| Formula | Symmetry | Functional | Remark | Result | experiment |
|---|---|---|---|---|---|
| CrNi3B4 | Cmc21 | r²SCAN | - | elastic shear modulus 135 GPa; elastic modulus (E) 346 GPa | - |
| As2NiSc | P-3m1 | r²SCAN | - | magnetic moment 0.00 Bohr magnetons per atom | - |
| LiNaO4Sc2 | Imma | HSE | - | calculated direct gap Eg^dir 5.39 eV | - |
| Eu2Ga3Ge | P6/mmm | r²SCAN | - | ρ 6.92 g/cm3; energy relative to the most stable decomposition products -13 meV/atom; cohesive energy 3.48 eV per atom; density of states at the Fermi level 0.58 per eV per atom | - |
| NaPS2Se | P21 | HSE | - | calculated direct gap Eg^dir 3.54 eV | - |
| BeIrLu | P63/mmc | GGA-PBEsol | - | ρ 12.83 g/cm3; density of states at the Fermi level 0.53 per eV per atom | - |
| FeIrNi2 | P4/mmm | GGA-PBE | - | ΔHf -0.05 eV per atom | - |
| cubic CsFeO2 | - | r2SCAN+U | - | ρ 4.71 g/cm3 | - |
| Hf2LiN4U | I4/mmm | r²SCAN | - | maximum atomic magnetic moment μ_max 1.01 μ_B; saturation magnetic polarisation Js 0.00 T; abs(P(EF)) 0.0 %; lowest energy among non-FM spin configurations, referenced to FM -47 meV per magnetic atom | - |
| cubic MoO3Pb | - | r²SCAN | - | ΔHf -1.71 eV per atom | - |
| KNbS2 | P63/mmc | G0W0 with the Wannier-Mott model (from r2SCAN) | estimated for the indirect exciton, with the direct one at 1.70 eV, and with the binding by the Wannier-Mott model | calculated G0W0+BSE optical gap 1.31 eV | - |
| KNaMn2As2 | P4/nmm | r²SCAN | - | maximum atomic magnetic moment μ_max 4.03 μ_B; saturation magnetic polarisation Js 0.00 T; lowest energy among non-FM spin configurations, referenced to FM -416 meV per magnetic atom | - |
| W7Al2 | P-3m1 | r²SCAN | - | magnetic moment 0.00 Bohr magnetons per atom | - |
| Hg6KMg | P4/mmm | r²SCAN | - | ΔHf -0.14 eV per atom | - |
| BeO5Se2 | C2/c | r2SCAN+rVV10 | - | volume per atom 14.4 Å³ per atom | - |
| Ge2InLa2 | P4/mbm | r²SCAN | - | magnetic moment 0.00 Bohr magnetons per atom | - |
| NaPZn | P63/mmc | HSE | - | calculated direct gap Eg^dir 1.86 eV; ρ 3.26 g/cm3; energy relative to the most stable decomposition products -88 meV/atom | - |
| Mn4O12Pt3Th | Im-3 | r²SCAN | - | volume per atom 10.6 Å³ per atom | - |
| CdI2-type cobalt(II) bromide | - | HSE | - | calculated band gap 3.50 eV | CoBr2 (P-3m1): band gap 3.0 eV (film, 1 layer, scanning tunnelling spectroscopy) |
| H2O5V5 | Cm | r2SCAN+U+rVV10 | - | magnetic moment 0.00 Bohr magnetons per atom | - |
| half-Heusler MnPtSn | F-43m | GGA-PBE | - | magnetic moment 1.23 Bohr magnetons per atom | saturation moment per atom 1.14 μB (C1b) |
| Ag2Cl4Fe | I-42m | r2SCAN+U | the magnetic order is undecided | maximum atomic magnetic moment μ_max 3.51 μ_B; saturation magnetic polarisation Js 0.24 T; lowest energy among non-FM spin configurations, referenced to FM 0.0 meV per magnetic atom | - |
| K2NaSb | P6/mmm | GGA-PBE | - | calculated band gap 0.30 eV | - |
| F3NiTl | P63/mmc | GGA-PBE | - | maximum atomic magnetic moment μ_max 1.63 μ_B; saturation magnetic polarisation Js 0.00 T; lowest energy among non-FM spin configurations, referenced to FM -1 meV per magnetic atom | F3NiTl (6H, P63/mmc): saturation moment per atom 0.084 μB (77 K) |
| Al3Pd2Ru2Sc | R3m | r²SCAN | - | ρ 7.84 g/cm3; energy relative to the most stable decomposition products 10 meV/atom; cohesive energy 5.30 eV per atom; density of states at the Fermi level 0.33 per eV per atom | - |
| CsF6RbZr | F-43m | r²SCAN | - | ρ 3.79 g/cm3; energy relative to the most stable decomposition products 51 meV/atom; cohesive energy 5.01 eV per atom | - |
| CrGeO4 | Pmn21 | r2SCAN+U | the magnetic order is undecided | magnetic moment 0.33 Bohr magnetons per atom | - |
| Ba2MnSi2O7 | P-421m | r2SCAN+U | the magnetic order is undecided | magnetic moment 0.00 Bohr magnetons per atom | - |
| Si2Sm4Tl3 | Cmmm | GGA-PBEsol | - | volume per atom 24.8 Å³ per atom | - |
| Ac2S4SeTi | Pmc21 | r2SCAN+rVV10 | - | volume per atom 23.8 Å³ per atom | - |
| Bi4Nd3Pt3 | I-43d | r²SCAN | - | bulk modulus B0 82 GPa | - |
| BeH4K2 | P-3m1 | GGA-PBE | - | ΔHf -0.26 eV per atom | - |